| compound | symmetry | method | mean atomic volume [Å^3/atom] | experimental value |
|---|---|---|---|---|
| Mg5PdPt6 | Immm, orthorhombic | r2SCAN meta-GGA | 15.4 | - |
| K3Pt2S4 | Cmcm | r²SCAN+rVV10 | 26.3 | - |
| CaGaSiH | P3m1, trigonal | r2SCAN meta-GGA | 17.0 | volume 17.26 Å³/atom (diffraction) |
| ordered Hf0.5Ti1.5Ni | Cmcm, orthorhombic | r2SCAN meta-GGA | 15.5 | - |
| Ti3Ir2Zn2 | Cmmm | r2SCAN meta-GGA | 14.9 | - |
| BaCu2GeSe4 | I222, orthorhombic | r²SCAN+rVV10 | 25.4 | - |
| Li3TeS3Br | R3m, rhombohedral | r2SCAN meta-GGA | 23.8 | - |
| BaCd | Pm-3m | r2SCAN meta-GGA | 38.1 | - |
| La2RuCu2 | C2/m, monoclinic | r2SCAN meta-GGA | 22.7 | - |
| Ba2OClF | P3m1, trigonal | r²SCAN+rVV10 | 24.6 | - |
| Rb3TlMn2Br8 | P-3m1, trigonal | r²SCAN+U+rVV10 | 37.9 | - |
| Ca2Rh2Sn | Immm | r2SCAN meta-GGA | 22.0 | - |
| InZrTaO6 | P-31c | r2SCAN meta-GGA | 12.4 | - |
| Pa3Hg | P4/mmm, tetragonal | r2SCAN meta-GGA | 24.2 | - |
| SrNiP | Cmce | r2SCAN meta-GGA | 20.5 | - |
| CsGaUO2(PO4)2 | P-1, triclinic | r2SCAN meta-GGA | 17.4 | volume 17.00 Å³/atom (193 K, diffraction) |
| La4Zn3O9 | Pnma | r2SCAN meta-GGA | 13.9 | - |
| RbKSc2S4 | P-6m2, hexagonal | r2SCAN meta-GGA | 23.7 | - |
| ScTi2VO6 | P1, triclinic | r²SCAN+U | 10.9 | - |
| YPd3Zn9 | C2/m, monoclinic | r2SCAN meta-GGA | 15.6 | - |
| Cu2NiTaO6 | P1, triclinic | r²SCAN+U | 10.4 | - |
| PtAu2Bi4 | Cmmm | r²SCAN+rVV10 | 27.0 | - |
| Rh3PdSn2 | Cmmm, orthorhombic | r2SCAN meta-GGA | 15.8 | - |
| UAl | Pmma, orthorhombic | r2SCAN meta-GGA | 18.4 | - |